Computed values

MACE-MPA-0 (machine-learned potential) gives Rb3Cl2Br (P-6m2, no. 187) (uniaxially strained by -2.4% along [0001]) a strain energy of 2.040 meV/atom and a tension-positive uniaxial stress of -0.703 GPa.
TPSS predicts that YbAu2In (Fm-3m) (+1.5% biaxial strain in the (111) plane) has a D(E) averaged from about 0.2 eV below to about 0.2 eV above E_F of 0.374 states/eV per atom and a mean Fermi speed of 9.848 10⁵ m/s.
PW91 gives PtNiGeSi (Pmn21) a D(E) averaged from about 0.2 eV below to about 0.2 eV above E_F of 0.311 states/eV per atom.
GGA-PBEsol gives MnFe2 (C2/m, no. 12) (remark: doubtful) a unit-cell edge length a of 4.270 Å, a lattice parameter b of 2.430 Å, a c-axis length of 6.002 Å, a theoretical density of 8.889 g/cm3, an average nearest-neighbour interatomic distance of 2.417 Å and a cell angle beta (conventional cell) of 91.21 degrees.
r2SCAN meta-GGA predicts that Rb3Na2Br5 (I4/mmm) has a volume per atom of 36.3 Å3/atom.
GGA-PBE predicts that Mg2SnGeN4 (Pc, no. 7) (uniaxially strained by -1% along [001]) has an electron effective mass m* of 0.21 mₑ.
GFN1-xTB (tight binding) gives WMoSe4 (P-6m2, no. 187) ((0001) biaxial strain, ε = +0.75%) a calculated smallest direct gap of 1.211 eV. Experiment gives unstrained WMoSe4 (alloy, P63/mmc) a smallest direct gap of 1.6 eV (80 K, reflectance).
GGA-PBEsol gives a 2D sheet of ZnBi2Te4 (keeping the MnBi2Te4 lattice) an IP of 5.11 eV.